Computed values

Compound & Symmetry & Case & Method & Result & experiment \\
\hline
Cu12InSn2 & I4/m & - & PET-OMAD-S (machine-learned potential) & volume 13 Å³ per atom & - \\
monoclinic C2H6Hg2O6S2 & C2/c & at 1.5 GPa & r2SCAN+D4 & calculated smallest direct gap 3.528 eV & - \\
PtPdSi4 & R-3m & - & SCAN+rVV10 & volume 16 Å³ per atom & - \\
β-mercury(II) sulfide & - & +3.6% uniaxial strain along [110] & PBEsol & volume 26 Å³ per atom & unstrained HgS (F-43m): volume 25.05 Å³/atom (diffraction) \\
beta-NbPt3 & - & at 5 GPa & LDA & density of states within about 0.4 eV of the Fermi level 0.523 states/eV per atom & - \\
trigonal Mo2S8Ti & P-3m1 & at 3 GPa & rev-vdW-DF2 & volume 19 Å³ per atom & - \\
trigonal CMo3N2Ti3 & P31m & on the lattice of Zr3Ti3CN2 & r2SCAN & density of states within about 0.2 eV of the Fermi level 0.430 states/eV per atom & - \\
inverse perovskite InLa3N & - & +3% biaxial strain in the (001) plane & WC+SOC & density of states within about 0.2 eV of the Fermi level 0.555 states/eV per atom & - \\